silicon disulfide (P42/nmc) / LDA (VWN) / calculated band gap 1.39 eV
Ge2SSe (P21/m), atomically thin sheet, 1-layer / HSE06@PBE / calculated band gap 2.14 eV; vs experimental value: bulk Ge2SSe (alloy, Pnma): band gap = 1.28 eV (optical absorption)